Simulation summary

SnCdCuAgSe2S2 (C2), 1/1 SL / LDA / enthalpy of formation: -0.37 eV per atom
FeCo2Ni2 (P4/n), 2 + 2 superlattice / r²SCAN (remark: doubtful: it includes the strain energy of another functional's geometry) / enthalpy of formation: -0.03 eV per atom
Fe6AlGa (P4/mmm), 1 + 1 superlattice / PBEsol / enthalpy of formation: -0.16 eV per atom
LaCuHg2 (Cmcm) / vdW-DF-C09 (remark: doubtful: it includes the strain energy of another functional's geometry) / enthalpy of formation: -0.36 eV per atom
Ni6PtMn (P4/mmm), 1/1 SL / PET-OMat-S (machine-learned potential) / enthalpy of formation: -0.09 eV per atom
MgIrRuCoC (Pmmm), 1 + 1 superlattice / HSE06 (remark: doubtful: it includes the strain energy of another functional's geometry) / enthalpy of formation: 0.01 eV per atom
Ga7MgCa2 (P-4m2) / r²SCAN / enthalpy of formation: -0.43 eV per atom
AlGaB2N3Sb (R3m), 2 + 2 superlattice / r2SCAN+rVV10 / enthalpy of formation: -0.50 eV per atom
CaGeN (P4/nmm) / r²SCAN / enthalpy of formation: -0.78 eV per atom
Ru2BC (P-6m2), 1 + 1 superlattice / PBEsol / enthalpy of formation: 0.03 eV per atom
GaWNb (I4mm) / PBEsol / enthalpy of formation: -0.08 eV per atom
BiIn2CuPd (P3m1) / MACE-MPA-0 (machine-learned potential) / enthalpy of formation: -0.12 eV per atom
BiAlCsH (P3m1) / HSE06 / enthalpy of formation: -0.34 eV per atom
WVLa2N4 (P4/mmm), 1/1 SL / HSE06 / enthalpy of formation: -1.13 eV per atom
Li2MnBr2Cl2 (Cmmm), 1 + 1 superlattice / r²SCAN / enthalpy of formation: -1.75 eV per atom
In3Pd2 (P-3m1) / r²SCAN / enthalpy of formation: -0.55 eV per atom [lab value: formation enthalpy = -276.2 kJ/mol (powder, 320 K, liquid-tin solution calorimetry)]
Zr2CdC (Cmcm) / SOGGA (remark: doubtful: it includes the strain energy of another functional's geometry) / enthalpy of formation: -0.64 eV per atom
diniobium carbide (P-3m1) / PBEsol+D3(BJ)-ATM / enthalpy of formation: -0.54 eV per atom [lab value: Nb2C (phase not stated): formation enthalpy = -190 kJ/mol, or -0.65641 eV/atom (298 K)]
aluminum monotelluride (Fm-3m) / r2SCAN+D3(BJ) / enthalpy of formation: -0.22 eV per atom
Pd2AlCd (Fm-3m) / vdW-DF2 (remark: doubtful: it includes the strain energy of another functional's geometry) / enthalpy of formation: -0.45 eV per atom
Nb2Co (I4/mcm) / r2SCAN+rVV10 (remark: doubtful: it includes the strain energy of another functional's geometry) / enthalpy of formation: -0.11 eV per atom
HfFe2Al (Fm-3m) / r²SCAN / enthalpy of formation: -0.19 eV per atom
LaSc2Si (Cmcm) / r²SCAN / enthalpy of formation: -0.49 eV per atom
Ti3Al (Pmmn) / PBEsol / enthalpy of formation: -0.27 eV per atom [lab value: Ti3Al (P63/mmc): formation enthalpy = -0.26 eV/atom]
In2AsP (P4/nmm), 2/2 SL / PBEsol / enthalpy of formation: -0.04 eV per atom
InAlCu10 (P-62m), 1/1 SL / r²SCAN / enthalpy of formation: -0.05 eV per atom
HfZrSiGeSe8 (I-4), 1 + 1 superlattice / PET-OMAD-S (machine-learned potential) / enthalpy of formation: -0.69 eV per atom
NiCuRh4W2 (P4/nmm), 2/2 SL / PET-OMat-S (machine-learned potential) / enthalpy of formation: -0.18 eV per atom
Co4Ir2WMo (Cm), 2/2 SL / MACE-MPA-0 (machine-learned potential) / enthalpy of formation: -0.14 eV per atom
MoNbB4 (P6/mmm), 1/1 SL / rVV10 (remark: doubtful: it includes the strain energy of another functional's geometry) / enthalpy of formation: -0.43 eV per atom
Ca2Pd2Ga (Fdd2) / GAM (remark: doubtful: it includes the strain energy of another functional's geometry) / enthalpy of formation: -0.49 eV per atom
Sn2Nb3Hf3 (R32), 1/1 SL / r²SCAN / enthalpy of formation: -0.21 eV per atom